Simulation summary

Tl₂CoSiO₄ [Pc] by DFT-r2SCAN -> theoretical gap between filled and empty bands at the mesh's k-points, which can be wider than the band gap (0 if under 0.1 eV) 1.72 eV
RuPd2NiSi4 [Pm] by PET-OMat-S (machine-learned potential) (remark: without LO-TO splitting) -> top optical phonon 427 cm⁻¹
LaCrGe₂ [Cmcm] by DFT-PBEsol -> net moment 0.8 μB per atom
Lu₂VCrO₆ [P4/mmm] by DFT-PBEsol -> net moment 0.4 μB per atom
Ti₄VCN₄ [Immm], ε_biax = -1.6% in the (001) plane by DFT-PBE -> density of states within about 0.2 eV of the Fermi level 0.445 states/eV per atom
1T-NbTe₂ [P3̄m1] by PBE+D3(BJ) -> energy of formation -0.4 eV per atom
alpha-InI₃O₉ by DFT-PBE -> density 4.759 g/cm³, mean distance to the nearest neighbour 1.858 Å, lattice constant a 9.670 Å, lattice constant c 5.511 Å, mean distance from the In site to its 6 nearest neighbours 2.186 Å [lab value: a = 9.541, c = 5.266 Å (293 K, diffraction)]
KScHf₂O₆ [Pmm2] by DFT-PBE -> mean electron mass 2.42 electron masses
In₃AlAs₄ [R3m], ε_biax = -0.75% in the (0001) plane by DFT-PBEsol (remark: doubtful: the gap is so narrow that the bands may be crossed or inverted) -> theoretical smallest direct gap 0.067 eV
Hf₂Si₂PI [P4mm] by DFT-PBE (remark: without LO-TO splitting) -> top optical phonon 319 cm⁻¹
ScInN₂ [Cmmm] by revPBE (remark: doubtful: it includes the strain energy of another functional's geometry) -> energy relative to the Amm2 order 6.189 meV/atom
BaTiO₂S [Pmm2] by DFT-PBEsol -> lowest optical phonon at the zone centre (negative if imaginary) -68.00 cm⁻¹, mean electronic relative permittivity 6.673, long-wavelength refractive index (mean over directions) 2.583
ScLuAl₂Se₆ [P2₁/c] by SCAN -> hole mass (harmonic mean over directions) 0.429 m_e
NbVN2 [Pmm2] by DFT-r2SCAN -> energy of formation -1.3 eV per atom
NiP₂SiSe₆ [C2] by rev-vdW-DF2 -> net moment 0.1 μB per atom
AuCu₇O₄ [C2/m] by revTPSS (remark: doubtful: it includes the strain energy of another functional's geometry) -> energy of formation -0.2 eV per atom
EuCo₂As₂ [I4/mmm] by DFT-r2SCAN -> largest spin moment on one atom 6.459 μB
ZrTi₃Si₈ [Amm2], uniaxial strain ∥ [010]: -0.8% by DFT (LDA) -> density of states within about 0.4 eV of the Fermi level 0.294 states/eV per atom
CuIn [P4/mmm], optimized from a Cmmm geometry by DFT (LDA) (remark: doubtful: it includes the strain energy of another functional's geometry) -> energy of formation 0.1 eV per atom
VSnS₄ [P3m1] by MACE-MPA-0+D3(BJ) (machine-learned potential) -> shear modulus (Hill average) 17.95 GPa, Young's modulus (Hill average) 47.55 GPa, elastic constant C11 121.0 GPa, elastic constant C12 39.17 GPa, elastic constant C13 13.19 GPa, elastic constant C33 63.33 GPa
Eu2NdPt9 [R-3m] by PBE+U -> volume 19 Å³ per atom
gamma-GaSe [R3m], -3% biaxial strain in the (0001) plane by PET-OMat-S+D3(BJ) (machine-learned potential) -> volume 23 Å³ per atom [lab value: unstrained GaSe (P63/mmc): volume 24.24 Å³/atom (diffraction)]
CaF₂ [Pmc2₁], [100], [010] shear strain component = +3.38% by DFT-PBE -> theoretical band gap 6.3 eV [lab value: unstrained CaF2 (Fm-3m): band gap 12.1 eV (bulk)]
cubic perovskite SrCoO₃, ε_biax = -2.4% in the (001) plane by DFT (LDA) -> theoretical band gap 0.0 eV